1. Al2PAs [R3m, No. 160], Ge_As, 25% germanium-substituted, -1.2% equibiaxial strain in (0001) ∥ cubic {111}: SCAN calculated widest gap in the density of states around EF 0.871 eV, calculated electronic gap between occupied and empty levels 0.000 eV
2. CdS [P-3m1, No. 164], Sb_Cd, substituted fraction x = 1/18: PBE+D3(BJ) calculated widest gap in the density of states around EF 0.385 eV, calculated electronic gap between occupied and empty levels 0.000 eV [experiment: undoped CdS (phase not stated): band gap = 2.4 eV (bulk crystal)]
3. Ge2Si [P3m1]: DFT-PBEsol calculated widest gap in the density of states around EF 0.421 eV, calculated electronic gap between occupied and empty levels 0.421 eV
4. YTaO4 [C2/m, No. 12]: HSEsol calculated widest gap in the density of states around EF 5.191 eV, calculated electronic gap between occupied and empty levels 5.191 eV [experiment: YTaO4 (P2/c): optical gap = 5.1 eV (at an unstated temperature, from absorption and luminescence, on a powder)]
5. BN [Fmm2, No. 42]: DFT (LDA) calculated widest gap in the density of states around EF 3.268 eV, calculated electronic gap between occupied and empty levels 3.268 eV [experiment: BN (hexagonal, P63/mmc): band gap = 5.96 eV (indirect)]
6. La4MgOS6 [P63mc, No. 186], Cu_Mg, substituted fraction x = 1/4: DFT-PBE calculated widest gap in the density of states around EF 2.544 eV, calculated electronic gap between occupied and empty levels 0.000 eV
7. WTeO6 [R-3, No. 148], neutral Va_W, +1% biaxial strain in the (0001) plane of the ordered structure, 32-atom supercell: DFT-PBE calculated widest gap in the density of states around EF 0.365 eV, calculated electronic gap between occupied and empty levels 0.000 eV
8. tetragonal BaO2 [I4/mmm], F substituting for O, 10% F: DFT-HSE06 (remark: doubtful) calculated widest gap in the density of states around EF 1.697 eV
9. ordered inverse spinel Zn2TiO4: DFT-HSE06 calculated widest gap in the density of states around EF 4.072 eV, calculated electronic gap between occupied and empty levels 4.072 eV [experiment: Zn2TiO4 (cubic inverse spinel, Fd-3m): optical gap = 3.56 eV (direct Tauc plot, phase assigned within multiphase powder, diffuse reflectance Tauc plot)]
10. A-La2O3, at a (0001) biaxial strain of +1.5%: DFT-PBEsol calculated widest gap in the density of states around EF 3.653 eV, calculated electronic gap between occupied and empty levels 3.653 eV [experiment: unstrained La2O3 (P-3m1): band gap = 5.5 eV]
11. TlPF6 [R-3m, No. 166], Pb_Tl, substituted fraction x = 1/4: DFT-PBEsol calculated widest gap in the density of states around EF 4.871 eV, calculated electronic gap between occupied and empty levels 0.156 eV
12. W2Mo2S5Se3, I_Se (site 2 of 3) in a sheet, with 16.7% iodine: HSEsol (remark: doubtful) calculated widest gap in the density of states around EF 1.119 eV